DFT results

Fe6GaSi [P-6m2]
functional: N12
density of states within about 0.2 eV of the Fermi level: 0.834 states/eV per atom
spin polarisation near the Fermi level: -7.94 %
largest spin moment on one atom: 2.048 μB

ScNaSnS4 [Imma], on the lattice of ScAgSnS4
functional: HISS
calculated smallest direct gap: 2.121 eV

trigonal Zn<sub>2</sub>Cu<sub>2</sub>Sr<sub>3</sub>As<sub>4</sub> [No. 164], +2.4% biaxial strain in the (0001) plane
functional: WC
calculated band gap: 0.00 eV

rhombohedral Ga<sub>3</sub>AgZr<sub>2</sub> [No. 166]
functional: HSE06 hybrid DFT
calculated band gap: 0.00 eV

triclinic Hg<sub>2</sub>SiTe<sub>4</sub> [No. 1]
functional: GGA-PBEsol
volume: 33.1 Å³/atom

rhombohedral InMnAsSe [No. 160]
functional: HSE06 hybrid DFT
remark: not the ground state
calculated band gap: 0.97 eV

orthorhombic Zn<sub>3</sub>Ti<sub>5</sub> [No. 65]
functional: r2SCAN meta-GGA
energy of formation: -0.14 eV/atom

orthorhombic NiIrMnCr [No. 47]
functional: WC
remark: not the ground state; doubtful
energy of formation: -0.08 eV/atom

orthorhombic NiZr<sub>3</sub>O [No. 63], +2.25% biaxial strain in the (010) plane
functional: r2SCAN meta-GGA
remark: doubtful: the average over energy may be far from the value at the Fermi level itself, and can even change the other way
density of states within about 0.2 eV of the Fermi level: 0.664 states/eV per atom

ZrV3O8 [Cm]
functional: GGA-PBEsol
net moment: 0.25 μB/atom

Chevrel-phase Mo<sub>3</sub>Te<sub>4</sub>
functional: HSE06 hybrid DFT
volume: 25.8 Å³/atom
experiment: volume 24.94 Å³/atom (293 K, diffraction)

AgSe [I4/m], -2.4% uniaxial strain along [001]
functional: r2SCAN meta-GGA
density of states within about 0.2 eV of the Fermi level: 0.329 states/eV per atom
energy relative to the unstrained cell: 5.562 meV/atom
uniaxial stress, positive in tension: -3.111 GPa

rhombohedral bismuth bromide [No. 148]
functional: r2SCAN+D3(BJ)
calculated band gap: 3.14 eV

rhombohedral Zn<sub>5</sub>Mg<sub>2</sub>S<sub>4</sub>Se<sub>3</sub> [No. 160]
functional: GGA-PBEsol
hole mass (harmonic mean over directions): 0.388 m_e

orthorhombic C<sub>3</sub>H<sub>5</sub>N<sub>3</sub>O<sub>8</sub> [No. 36]
functional: r2SCAN+D3(BJ)
energy of formation: -0.29 eV/atom

rhombohedral calcium stannate [No. 148], -4.5% biaxial strain in the (0001) plane
functional: GGA-PBEsol
mean electron mass: 0.39 m_e

rhombohedral Ga<sub>2</sub>AsSb [No. 160]
functional: DFT-LDA
volume: 25.0 Å³/atom

hexagonal Cr<sub>6</sub>HfP<sub>4</sub> [No. 187]
functional: r2SCAN meta-GGA
bulk modulus: 233 GPa

rhombohedral CuLaF<sub>6</sub> [No. 148]
functional: LDA+U
largest spin moment on one atom: 1.171 μB

cubic cesium hexafluoroiridate(IV) [No. 225]
functional: vdW-DF-C09
density of states within about 0.2 eV of the Fermi level: 0.913 states/eV per atom
spin polarisation near the Fermi level: -97.69 %
largest spin moment on one atom: 0.667 μB

orthorhombic Co<sub>2</sub>TiZr<sub>2</sub>Si<sub>3</sub> [No. 36], +2% biaxial strain in the (001) plane
functional: r2SCAN meta-GGA
longest distance from Si to its first shell of neighbours: 3.047 Å
strain normal to the (001) plane: -1.131 %

TiSiSe [P4/nmm]
functional: GGA-PBEsol
shear modulus (Hill average): 87.98 GPa
Young's modulus (Hill average): 212.8 GPa
elastic constant C11: 249.3 GPa
elastic constant C12: 83.72 GPa
elastic constant C13: 76.62 GPa
elastic constant C33: 155.5 GPa

orthorhombic CuSc<sub>3</sub>O [No. 63], +1% uniaxial strain along [100]
functional: GGA-PBEsol
volume: 15.7 Å³/atom

tetragonal Al<sub>4</sub>Ni<sub>3</sub>Ru [No. 123]
functional: GGA-PBEsol
energy of formation: -0.67 eV/atom

monoclinic Y<sub>3</sub>AsS [No. 11]
functional: r2SCAN meta-GGA
mean distance from the Y site to its first shell of neighbours: 2.820 Å

orthorhombic CuSrO<sub>2</sub> [No. 65]
functional: N12
density of states within about 0.2 eV of the Fermi level: 0.291 states/eV per atom

monoclinic W<sub>8</sub>Ta<sub>2</sub>Hf [No. 12], -0.75% uniaxial strain along [001]
functional: r2SCAN meta-GGA
volume: 16.5 Å³/atom

trigonal Sr<sub>2</sub>CN<sub>2</sub>H<sub>2</sub> [No. 164]
functional: HSE06 hybrid DFT
calculated smallest direct gap: 4.787 eV
hole mass (harmonic mean over directions): 1.276 m_e
shear modulus (Hill average): 17.83 GPa
Young's modulus (Hill average): 47.57 GPa
elastic constant C11: 77.85 GPa
elastic constant C12: 26.21 GPa

orthorhombic InTlKF<sub>7</sub> [No. 74], Imm2 order with 0% unlike pairs
functional: SevenNet-l3i5 (machine-learned potential)
energy of formation: -2.37 eV/atom

tetragonal Au<sub>2</sub>CuAg<sub>2</sub> [No. 107], on the lattice of Ag2CuIn2
functional: r2SCAN+rVV10
density of states within about 0.2 eV of the Fermi level: 0.311 states/eV per atom

rhombohedral Sn<sub>3</sub>CdS<sub>4</sub> [No. 166]
functional: N12
remark: doubtful: it includes the strain energy of another functional's geometry
energy of formation: -0.35 eV/atom

monoclinic Nb<sub>10</sub>Ta [No. 12], +1.5% biaxial strain in the (001) plane, other dimensions held
functional: r2SCAN meta-GGA
density of states within about 0.4 eV of the Fermi level: 1.413 states/eV per atom
energy relative to the unstrained cell: 8.714 meV/atom
mean in-plane stress, positive in tension: 5.391 GPa